## ZnAu3Sc4 in P4/mmm
MACE-MPA-0 (machine-learned potential) results
atomic volume: 19.5 Å³ per atom

## ordered Cd0.75Zn0.25S0.5Te0.5 in R3m, +0.5% equibiaxial strain in (0001)
Stillinger-Weber (force field) results
atomic volume: 28.0 Å³ per atom

## SnCuSb in F-43m
r2SCAN results
atomic volume: 23.1 Å³ per atom

## Mg5OSe4 in Immm
PBEsol results
atomic volume: 18.0 Å³ per atom

## Pt2Co4TaTi in Pmm2
BEEF-vdW results
atomic volume: 13.3 Å³ per atom

## Rb2AgYF6 in Fm-3m
SCAN+rVV10 results
atomic volume: 18.4 Å³ per atom

## ordered In0.8Al0.2P0.2As0.8 in Cm, -1% equibiaxial strain in (001)
r2SCAN results
atomic volume: 26.3 Å³ per atom

## ordered Ba3Mg0.5Hg0.5 in I4/mmm
r2SCAN results
atomic volume: 52.6 Å³ per atom

## C49 ZrSi2, uniaxial strain ∥ [100]: +2.25%
MACE-MPA-0 (machine-learned potential) results
atomic volume: 16.9 Å³ per atom
expt.: unstrained ZrSi2 (Cmcm): volume = 16.71 Å³/atom (diffraction)

## SrPdCuAsSb in P4/nmm
MS-B86bl results
atomic volume: 21.0 Å³ per atom

## MoFeS4Cl in P4/nmm
r2SCAN+rVV10 results
atomic volume: 25.3 Å³ per atom

## NaRbPo in P4/nmm
HSE06 results
atomic volume: 40.3 Å³ per atom